DFT results

Compound & Space group & System & measured & Theory & Result \\
\hline
Cs2ZnSiTe4 & Imm2 & - & - & r2SCAN+rVV10 & density 4.56 g/cm³; energy above competing phases 19 meV/atom; cohesive energy 3.02 eV/atom \\
alpha-SnS & Pnma & - & density = 5.22 g/cm³ (orthorhombic, 298 K), cohesive energy = 682 kJ/mol (heats of formation) & r2SCAN+rVV10 & density 5.12 g/cm³; energy above competing phases 11 meV/atom; cohesive energy 3.78 eV/atom \\
trigonal zirconium tin sulfide ZrSn2S6 & P-3m1 & - & - & r²SCAN & electronic permittivity 6.63; lowest optical vibration 16 cm⁻¹; highest vibration at Γ, with the longitudinal shift 357 cm⁻¹; largest principal refractive index 2.79; largest principal Born charge of Zr 6.74 e \\
hexagonal Hf3AsSe3 & P63/m & - & - & r²SCAN & formation energy -1.34 eV/atom \\
tetragonal Lu3BC3 & P4/mmm & - & - & r2SCAN+rVV10 & density 9.89 g/cm³; energy above competing phases 6 meV/atom; cohesive energy 6.83 eV/atom; states at Fermi level 0.25 per eV per atom \\
cubic scandium copper nitride Sc3CuN & Pm-3m & - & - & r2SCAN+rVV10 & largest atomic moment 0.14 μB; magnetisation 0.17 T; size of the spin polarisation at Fermi level 60 %; lead of parallel spins over the best other order 20 meV per magnetic atom \\
LiAg3O2 & Ibam & - & - & r²SCAN & electron effective mass 1.12 m_e \\
trigonal CdZn(CO3)2 & P-3 & - & - & r²SCAN & calculated least direct gap 4.69 eV \\
211 MAX phase Ti2AlC & - & - & - & a learned potential, at 300 K with vibrations, on a structure that the potential relaxed and DFT didn't & volume at 300 K with vibrations by a learned potential 13.89 Å³ per atom \\
rhombohedral CsSbO3 & R-3 & - & - & r²SCAN & volume 20.1 Å³/atom \\
RbKCl2F2 & I4mm & - & - & r²SCAN & volume 23.4 Å³/atom \\
monoclinic bismuth selenide Bi2Se3 & C2/m & - & - & r2SCAN+rVV10 & lowest optical vibration 30 cm⁻¹; highest vibration at Γ, with the longitudinal shift 192 cm⁻¹ \\
rhombohedral Ti3NbCN3 & R3m & - & - & isotropic Eliashberg theory in PBEsol & superconducting temperature by isotropic Eliashberg theory 7.8 K \\
monoclinic rubidium scandium telluride RbSc5Te8 & C2/m & - & - & r2SCAN+rVV10 & lowest optical vibration at Γ 33 cm⁻¹; highest vibration at Γ, with the longitudinal shift 274 cm⁻¹ \\
tetragonal potassium thallium lead telluride KTlPb2Te4 & I-42m & - & - & r²SCAN & volume 34.3 Å³/atom \\
Ba3PbO4 & R3m & - & - & HSE & calculated least direct gap 3.64 eV \\
tetragonal TiH2 & - & - & TiH2 (Fm-3m): resistivity = 71 μΩ cm (polycrystal, 298 K, AC impedance at 10 Hz) & r²SCAN & resistivity at 300 K 23.0 μΩ cm \\
In2TeSe2 & R3m & - & - & r2SCAN+rVV10 & volume 29.6 Å³/atom \\
tetragonal potassium gold fluoride KAuF4 & I4/mcm & - & - & r²SCAN & energy above competing phases -109 meV/atom \\
tetragonal intermetallic MgGaAl & I41/amd & - & - & r²SCAN & share of sunlight that a flat surface absorbs 15 %; plasmonic quality −ε1/ε2 at 633 nm 1.21; reflectance at 633 nm 82 %; transmittance of daylight through a film 10 nm thick 11 % \\
orthorhombic intermetallic Yb2Ga & Pnma & - & - & r²SCAN & formation energy -0.48 eV/atom \\
α-quartz GeO2 & P3121 & - & refractive index = 1.735 (quartz), size of the birefringence = 0.04 (hexagonal) & r2SCAN, of the electrons alone, at long wavelengths & refractive index 1.717; birefringence 0.028 \\
orthorhombic hafnium platinum silicide HfPtSi & Pnma & - & volume = 15.91 Å³/atom (diffraction) & r²SCAN & volume 16.0 Å³/atom \\
hexagonal intermetallic CaY2Ga6 & P6/mmm & - & - & r²SCAN & density 5.49 g/cm³; energy above competing phases 17 meV/atom; cohesive energy 3.74 eV/atom; states at Fermi level 0.37 per eV per atom \\
monoclinic LiHgBS3 & Cc & - & - & r²SCAN & electronic permittivity 5.30 \\
rhombohedral titanium vanadium carbide TiVC & R3m & - & - & r2SCAN, for the best-conducting or the mean polarisation & energy of the lowest plasmon for the best-conducting or the mean polarisation 14.90 eV \\
cubic lanthanum hydride LaH & Fm-3m & - & - & r2SCAN+rVV10 & volume 17.9 Å³/atom \\
monoclinic zirconium telluride ZrTe3 & P21/m & wavelength: 633, thickness: 10 & - & r2SCAN, for the best-conducting or the mean polarisation & energy of the lowest plasmon for the best-conducting or the mean polarisation 17.86 eV \\
cubic intermetallic TiAu2Cd & Fm-3m & (110) surface plane & - & GGA-PBEsol & work function 4.47 eV \\
Ba2HfTiO6 & Amm2 & - & - & r2SCAN, of the electrons alone, at long wavelengths & refractive index 2.157; birefringence 0.077 \\
hexagonal Ta3NTe3 & P63/m & - & - & r²SCAN & density 10.69 g/cm³; energy above competing phases 364 meV/atom; cohesive energy 5.39 eV/atom; states at Fermi level 0.29 per eV per atom \\
RbCdBr3 & I4/mcm & - & - & r2SCAN+rVV10 & magnetic moment 0.00 μB/atom \\